{"formula": "Y3Ti4O12", "sg": "Pnma", "xc": "HSE", "calculated band gap [eV]": 1.56}
{"formula": "CsK2In3Br6", "sg": "C2/m", "xc": "r²SCAN+rVV10", "Cs 5p orbital occupancy per atom": 5.9, "normalized first moment of the occupied Cs 5p projected density of states about the VBM [eV]": -7.68, "K 3p orbital occupancy per atom": 6.0, "normalized first moment of the occupied K 3p projected density of states about the VBM [eV]": -13.06, "In 5s orbital occupancy per atom": 1.9, "normalized first moment of the occupied In 5s projected density of states about the VBM [eV]": -2.61}
{"formula": "Mg2Ni2Ga3", "sg": "C2/m", "xc": "r²SCAN", "average volume per atom [Å3/atom]": 15.2}
{"formula": "orthorhombic C7H14Br2O3", "sg": "Pmn2_1", "xc": "r²SCAN+rVV10", "energy above the convex hull [meV atom⁻¹]": 183, "cohesive energy per atom [eV per atom]": 4.11, "theoretical density [g cm⁻³]": 1.92}
{"formula": "monoclinic tin vanadium fluoride (Sn2VF6)", "sg": "C2/m", "xc": "r²SCAN+U+rVV10", "shear modulus μ [GPa]": 16.7, "E-modulus [GPa]": 42.9, "Poisson's ratio": 0.29, "theoretical density [g cm⁻³]": 5.08, "B [GPa]": 25.4, "Ranganathan–Ostoja-Starzewski anisotropy index": 4.0}
{"formula": "Ti2CrGe2", "sg": "P4/mbm", "xc": "r²SCAN", "volume-normalised absorption cross-section of a small spherical particle in water over 400–700 nm [μm²/μm³]": 13, "volume-normalised absorption cross-section of a small spherical particle in water over 700–1350 nm [μm²/μm³]": 5.0}
{"formula": "triclinic copper cobalt fluoride (Cu2CoF6)", "sg": "P-1", "xc": "r²SCAN+U", "formation energy per atom [eV per atom]": -1.95}
{"formula": "hexagonal lanthanum copper silicide (LaCuSi)", "sg": "P-6m2", "xc": "r²SCAN", "maximum ρλ over the transport axes [×10⁻¹⁶ Ω m²]": 40.7}
{"formula": "Mg2PdAl3", "sg": "P63/mmc", "xc": "r²SCAN", "unscreened Drude plasma energy [eV]": 5.34, "minimum unscreened ħω_p over polarizations [eV]": 4.97, "energy of the lowest plasmon mode [eV]": 15.31, "−ε1/ε2 at 633 nm": 0.40, "solar absorptance αs (opaque) [%]": 32, "visible light transmission (VLT) through a 10 nm film [%]": 15}
{"formula": "ZrTi3Nb3", "sg": "P21/m", "xc": "r²SCAN", "largest sphere-integrated spin magnetic moment [μB]": 0.58}
{"formula": "lizardite Mg3Si2O5(OH)4", "sg": "P6_3cm", "xc": "r²SCAN+rVV10", "incompressibility [GPa]": 79}
{"formula": "tetragonal lanthanum tungsten nitride", "sg": "P4mm", "xc": "r²SCAN", "N(EF) [per eV per atom]": 0.059}
{"formula": "trigonal BaScPt2Ga2 intermetallic", "sg": "P-3m1", "xc": "r²SCAN", "Vzz at the Ba nucleus [×10²¹ V/m²]": -15.7, "ηQ(Ba)": 0.00, "magnitude of e²qQ/h at the Ba site [MHz]": 89.7, "frequency of the uppermost Ba NQR line [MHz]": 44.8, "Vzz at the Sc nucleus [×10²¹ V/m²]": 0.90, "ηQ(Sc)": 0.00}
{"formula": "orthorhombic zirconium vanadium phosphide (ZrVP)", "sg": "Pnma", "xc": "r²SCAN", "average imaginary part of the interband relative permittivity (800–2500 nm)": 41}
{"formula": "YCuGeTe3", "sg": "Pnma", "xc": "r²SCAN+rVV10", "mean Bader atomic volume of yttrium [Å3]": 16.8, "mean Bader atomic volume of copper [Å3]": 14.5, "mean Bader atomic volume of germanium [Å3]": 22.0, "mean Bader atomic volume of tellurium [Å3]": 37.2}
{"formula": "orthorhombic YSc2Al2 intermetallic", "sg": "Cmcm", "xc": "r²SCAN", "Y 4d orbital occupancy per atom": 2.3, "occupied Y 4d band center relative to the Fermi level [eV]": -1.70, "Sc 3d orbital occupancy per atom": 1.9, "occupied Sc 3d band center relative to the Fermi level [eV]": -1.24, "Al 3p orbital occupancy per atom": 2.4, "occupied Al 3p band center relative to the Fermi level [eV]": -2.23}
{"formula": "tetragonal ordered TaW0.2Mo0.8", "sg": "P4/mmm", "xc": "r²SCAN", "λ_dip (reflectance) [nm]": 480, "R_min at the reflectivity dip [%]": 47}
{"formula": "monoclinic libethenite (dicopper hydroxide phosphate)", "xc": "HSE", "calculated band gap [eV]": 3.83, "experiment": "Cu2(PO4)(OH) (Pnnm): band gap 3.2 eV (powder)"}
{"formula": "orthorhombic CaCd2In intermetallic", "sg": "Cmcm", "xc": "r²SCAN", "Cd–Cd nearest-neighbor distance [angstrom]": 2.87, "NN Cd–In separation [angstrom]": 2.96, "NN Ca–In separation [angstrom]": 3.29}
{"formula": "monoclinic Ca3Si2As4", "sg": "C2/c", "xc": "r²SCAN shifted to the HSE06 gap", "static index of refraction (electronic only)": 3.01, "high-frequency dielectric constant ε∞": 9.07, "refractive index at 589 nm": 3.69, "Δn(λ → ∞)": 0.246, "birefringence at 589 nm": 0.298, "E_onset (direct absorption, α = 1/μm) [eV]": 1.91}
{"formula": "monoclinic lanthanum ruthenium germanide (La2RuGe2)", "sg": "C2/m", "xc": "r²SCAN", "NN Ru–Ge separation [angstrom]": 2.46, "NN La–Ge separation [angstrom]": 3.04}
{"formula": "tetragonal Mn2FeGeN", "sg": "P4/mmm", "xc": "r²SCAN", "reflectivity (450 nm) [%]": 49, "reflectivity (550 nm) [%]": 52, "reflectivity (633 nm) [%]": 54, "reflectivity (650 nm) [%]": 55}
{"formula": "orthorhombic potassium plutonium bromide (K2PuBr5)", "sg": "Pnma", "xc": "r²SCAN+U", "Vzz at the K nucleus [×10²¹ V/m²]": 0.73, "ηQ(K)": 0.95, "magnitude of e²qQ/h at the K site [MHz]": 1.07, "frequency of the uppermost K NQR line [MHz]": 0.607}
{"formula": "C14H12CuN4O4", "sg": "C2/c", "xc": "r²SCAN+rVV10", "site-projected magnetic moment of Cu [μB]": 0.66}